Simulation summary

[DFT (PBEsol)] C1 O1 Ta1 V1 [P6̄m2, hexagonal]: bulk elastic modulus = 254 GPa
[DFT (PBEsol)] Ca2 Mg1 O3 [P3̄m1, trigonal]: bulk elastic modulus = 126 GPa
[PET-OMat-S (machine-learned potential)] Hf1 Mo1 V4 [F4̄3m, cubic]: bulk elastic modulus = 162 GPa
[PET-OMat-S (machine-learned potential)] Ag2 Cd1 S2 Te2 V1 [Fmm2, orthorhombic]: bulk elastic modulus = 45 GPa
[MACE-MPA-0 (machine-learned potential)] Ca4 Mg1 O6 Zn1 [C2/m, monoclinic]: bulk elastic modulus = 118 GPa
[AFQMC] NaCl-type strontium oxide: bulk elastic modulus = 92 GPa; vs experiment: bulk modulus = 88 GPa (ultrasonic pulse-echo)
[r2SCAN meta-GGA] Ag3Ga [P-6m2]: bulk elastic modulus = 98 GPa
[DFT (PBEsol)] Cl2 N1 Na5 [R3̄m, rhombohedral]: bulk elastic modulus = 24 GPa
[HSE06 hybrid DFT] yttrium niobate [Cmc2₁, orthorhombic]: bulk elastic modulus = 112 GPa
[PET-OMat-S (machine-learned potential)] Y2C3N6 [C2/m]: bulk elastic modulus = 98 GPa
[DFT-LDA] Ca2HgSi [Fm-3m]: bulk elastic modulus = 53 GPa
[N12] O5 Sc2 Se1 Sr3 [P4/mmm, tetragonal]: bulk elastic modulus = 95 GPa